Calculated properties

SrCoF₆ (#148)
functional: r²SCAN+U
remark: the magnetic order is undecided
magnetic moment per atom: 0.12 μ_B/atom

BeBO₂F (#187)
functional: r2SCAN meta-GGA
formation energy per atom: -2.86 eV atom⁻¹

BeSO4 (I-43d)
functional: r2SCAN meta-GGA
magnetic moment per atom: 0.00 μ_B/atom

NiMo₂O₆ (#60)
functional: r²SCAN+U
density ρ: 5.87 g/cm³
energy relative to the most stable decomposition products: 62 meV atom⁻¹
density of states at the Fermi level: 0.08 per eV per atom

AgTiBS₄ (#63)
functional: r2SCAN meta-GGA
formation energy per atom: -0.68 eV atom⁻¹

aurous chloride (#67)
functional: r²SCAN+rVV10
formation energy per atom: -0.29 eV atom⁻¹
observed: AuCl (I41/amd): formation enthalpy -35 kJ/mol, or -0.18 eV/atom (298 K, thermochemical tables)

NaBaAs (#129)
functional: DD-r²SCANH with spin-orbit coupling
bandgap difference (lowest direct − fundamental, DD-r2SCANH): 0.10 eV

FeP₂S₂ (#14)
functional: r2SCAN meta-GGA
formation energy per atom: -0.24 eV atom⁻¹

anhydrite (anhydrous calcium sulfate) (#63)
functional: r2SCAN meta-GGA
density ρ: 2.97 g/cm³
energy relative to the most stable decomposition products: -255 meV atom⁻¹
cohesive energy (E_coh): 5.13 eV atom⁻¹
observed: density 2.96 g/cm³ (CaSO4 II (anhydrite)), cohesive energy 2887.8 kJ/mol (298 K, enthalpy of atomisation at 298.15 K)

NaSc₂NbO₆ (#146)
functional: r²SCANh
computed lowest direct bandgap: 5.45 eV
density ρ: 4.24 g/cm³

Cr4BeGaSi2 (I4/mcm)
functional: r2SCAN meta-GGA
density ρ: 5.69 g/cm³
cohesive energy (E_coh): 3.81 eV atom⁻¹
density of states at the Fermi level: 0.351 per eV per atom

LiB3O5 (Pna21), gap: HSE06, wavelength: 589, thickness: 500
functional: r²SCAN with independent particles and HSE06's gap, where absorption reaches 1 per μm
remark: 0.85 eV above the gap
optical absorption edge taken at α = 1 μm⁻¹: 10.74 eV